First-principles data

Formula	Symmetry	System	Functional	Remark	Result	observed
Zn3AgTi12	P4/mmm	substitutional gallium on the zinc site (site 1 of 2), sublattice concentration 1/6	HSE	-	substitution energy -1.19 eV	-
MoTa2N3	P-6m2	(11-20) slab, film thickness 4.4 Å	r2SCAN+rVV10	doubtful: it includes the strain energy of another functional's geometry	surface energy 3.24 J/m²	-
Al3GaGe4O14	P1	-	GGA-PBEsol	-	calculated band gap 3.31 eV	-
ZrGd2O5	Cmcm	-	GGA-PBEsol	without LO-TO splitting	top optical phonon 680 cm⁻¹	-
Sn3O4	P2_1/c	-	HSE06+D3(BJ)	-	calculated widest gap near the Fermi level 2.516 eV; calculated gap between filled and empty levels 2.516 eV	Sn3O4 (P21/c): band gap = 2.46 eV (powder, nanostructure, UV-vis diffuse reflectance)
Al3Cu3SiSe8	P-4	-	GGA-PBEsol	-	volume 22.0 Å³ per atom	-
ZrHf2N4	Cmcm	neutral missing nitrogen atom (next to 3 Hf and 2 Zr), 42-atom supercell	r²SCAN	doubtful	net spin moment of the cell 0.000 μB; largest spin moment on one atom 0.000 μB	-
Zn2Co3Ge2	-	slab model of the (0001) surface, ~13 Å thick, indexed on the ordered crystal's axes	GGA-PBEsol	-	work function 4.27 eV	-
Sb6S3Se2Te4	Cm	-	r2SCAN+rVV10	-	calculated smallest direct gap 0.479 eV	-
SnGe14Si	P3m1	-	HSE	-	calculated widest gap near the Fermi level 0.249 eV; calculated gap between filled and empty levels 0.249 eV	-
ScY3La3Se8	R-3m	neutral antisite yttrium on the lanthanum sublattice, 30-atom supercell	r²SCAN	-	mean outward shift of the defect site's first shell of neighbours -0.095 Å; largest shift of a host atom 0.099 Å	-
HgAg2SiS2Se2	C2	substitutional oxygen on the sulfur site, sublattice concentration 1/8	r²SCAN	-	lattice constant a 12.81 Å; lattice constant b 5.661 Å; lattice constant c 5.712 Å; mean distance from the doped site to its nearest neighbour 1.592 Å; change in volume per atom -2.299 %	-
Ga3Rh4Cr	R-3m	neutral antisite rhodium on the gallium sublattice (8-fold site), 32-atom supercell, referenced to the pure elements	r2SCAN+rVV10	-	defect formation energy 2.33 eV	-
CaScCu2Ge2	P-3m1	-	HSE	-	density of states within about 0.4 eV of the Fermi level 0.287 states/eV per atom	-
Ga9Al3Mn4	P2/m	-	MACE-MPA-0 (machine-learned potential)	-	energy of formation -0.19 eV per atom	-
Al2Au4ScMg	R-3m	neutral missing magnesium atom, 32-atom supercell, referenced to the pure elements	HSE	doubtful: it includes the strain energy of another functional's geometry	defect formation energy 1.10 eV	-
PtScGe	Pnma	-	r2SCAN+SOC	doubtful: it includes the strain energy of another functional's geometry	energy of formation -1.15 eV per atom	-
Mo7V5	C2/m	(100) slab, film thickness 6.5 Å	r²SCAN	-	work function 4.74 eV	-
PtVNb14	P4/mmm	substitutional titanium on the niobium site (site 1 of 5), sublattice concentration 1/28	r2SCAN+SOC	-	density of states within about 0.4 eV of the Fermi level 1.073 states/eV per atom	-
Ti2Mo8Ge3Si3	P1	neutral Ti-on-Ge antisite (next to 2 Ge and 8 Mo), 32-atom cell	r²SCAN	-	mean outward shift of the defect site's first shell of neighbours 0.011 Å; largest shift of a host atom 0.058 Å	-
In3NP2	I-4m2	substitutional tellurium on the phosphorus site, sublattice concentration 1/10	r²SCAN	-	substitution energy 0.56 eV	-
PdIr2Y4	R-3m	(10-11) slab, film thickness 8.2 Å	GGA-PBEsol	-	density of states within about 0.2 eV of the Fermi level 0.807 states/eV per atom	-
Zn2Cu4Ca	I4/mmm	-	optB88-vdW	doubtful: it includes the strain energy of another functional's geometry	energy of formation -0.17 eV per atom	-
LiReO3	R3c	(11-20) surface, 10.1 Å film	AM05	-	calculated band gap 0.00 eV	-